DFT results

Ge1 Pt1 Zr1 [F$\bar{4}$3m] by PW91 (remark: without LO-TO splitting) → ω$_{max}$(Γ) 201 1/cm
Cl1 O3 Rb1 [R3m] by MS2 → V/N 17.9 Å^3/atom; vs measured: volume = 17.51 Å³/atom (diffraction)
D022 tantalum trialuminide, pressurized to 3 GPa by DFT (PBEsol) → electronic DOS in a window of about ±0.2 eV centered on the Fermi energy 0.150 states/eV per atom, orientationally averaged unscreened plasma frequency 1.986 eV, Drude plasma frequency for light polarized in the basal plane 1.940 eV, ħω_p,c 2.073 eV, direction-averaged resistivity scaling figure of merit (ρ$_{0λ}$) 52.02 10⁻¹⁶ Ω m², resistivity–mean free path product in the basal plane 58.31 10⁻¹⁶ Ω m²
Au1 Ge1 Lu1 [P6$_{3}$mc], pressurized to 12 GPa by DFT (PBEsol) (remark: doubtful) → phonon resistivity ρ$_{ph}$ perpendicular to c at T = 300 K 41.26 μΩ cm, phonon resistivity ρ$_{ph}$ parallel to c at T = 300 K 100.8 μΩ cm, λ$_{e}$-ph 0.178, 300 K electron mean free path 20.34 nm; vs measured: Au1 Ge1 Lu1 (P63mc) at ambient pressure: resistivity = 90 μΩ cm (polycrystal, 300 K)
rock-salt CaTe [Fm-3m] by DFT-LDA (remark: without LO-TO splitting) → ω$_{max}$(Γ) 171 1/cm
fluorite-type PtGa$_{2}$ by DFT (PBE) → electronic DOS in a window of about ±0.2 eV centered on the Fermi energy 0.419 states/eV per atom, average v$_{F}$ 9.738 10⁵ m/s, Voigt–Reuss–Hill shear modulus 21.96 GPa, E$_{VRH}$ 61.75 GPa, elastic constant C$_{11}$ 130.2 GPa, elastic constant C$_{12}$ 98.96 GPa
InGa2AlP4 [P-4m2] by PBE+D3 (remark: doubtful) → effective mass of electrons 0.14 mₑ
Al1 In1 N3 Sc1 [P3m1] by DFT (PBEsol) (remark: without LO-TO splitting) → ω$_{max}$(Γ) 662 1/cm
AuIn2Sn [P-6m2] by r2SCAN+SOC (remark: doubtful) → average v$_{F}$ 9.812 10⁵ m/s
Nb1 V1 [Pm$\bar{3}$m] by revPBE → bulk modulus 168 GPa; vs measured: Nb1 V1 (alloy, Im-3m): bulk modulus = 153.8 GPa (from elastic constants measured by in-situ neutron diffraction)
Al2 As1 Sb1 [P$\bar{4}$m2], pressurized to 1 GPa by WC → hole effective mass (harmonic mean over directions) 0.189 mₑ
Cd1 N1 Ni3 [Pm$\bar{3}$m], ε$_{biax}$ = +3% in the (001) plane, all other strains zero by DFT (PBE) → electronic DOS in a window of about ±0.2 eV centered on the Fermi energy 0.698 states/eV per atom, strain energy 25.17 meV/atom, average in-plane normal stress (+ tensile, − compressive) 10.37 GPa
LaOCl (lanthanum oxychloride) [P4/nmm], pressurized to 3 GPa by PET-MAD-S 1.6 (machine-learned potential) → V/N 18.8 Å^3/atom; vs measured: LaOCl (P4/nmm) at ambient pressure: volume = 19.47 Å³/atom (293 K, diffraction)
B1 In1 N2 [I$\bar{4}$2d] by PET-OMat-S (machine-learned potential) → bulk modulus 210 GPa
zinc-blende BeS [F-43m] by GW (G₀W₀@PBE) → computed lowest direct band-gap energy E$_{dir}$ 7.242 eV
Ga1 In1 N2 [R3m] by DFT (PBEsol) → V/N 13.4 Å^3/atom
CdTe (cadmium telluride) by PET-MAD-S 1.6+D3(BJ) (machine-learned potential) → V/N 34.5 Å^3/atom; vs measured: volume = 34.01 Å³/atom (diffraction)
zinc blende copper(I) bromide, pressurized to 1 GPa by GW (G₀W₀@PBE) → computed lowest direct band-gap energy E$_{dir}$ 1.340 eV; vs measured: CuBr (F-43m) at ambient pressure: band gap = 3.08 eV
LiF [Fm-3m] by DFT (PBEsol) → effective mass of electrons 0.89 mₑ
In1 Sc2 [P6$_{3}$/mmc] by DFT (PBEsol) → ΔH$_{f}$ -0.43 eV atom⁻¹
PtCuAl [Imm2] by DFT (PBEsol) → bulk modulus 188 GPa
Al1 N2 Sc1 [P3m1] by AM05 (remark: without LO-TO splitting) → ω$_{max}$(Γ) 662 1/cm
ZnSe (zinc selenide) [P6$_{3}$/mmc] by PET-OMAD-S (machine-learned potential) → ΔH$_{f}$ -0.40 eV atom⁻¹; vs measured: ZnSe (F-43m): formation enthalpy = -160 kJ/mol (298 K, thermochemical tables)
I4 Li1 Rb3 [Pm$\bar{3}$m] by DFT-LDA (remark: doubtful: it includes the strain energy of another functional's geometry) → excess enthalpy over a mechanical mixture of Fm$\bar{3}$m RbI and Fm$\bar{3}$m LiI 96.25 meV/atom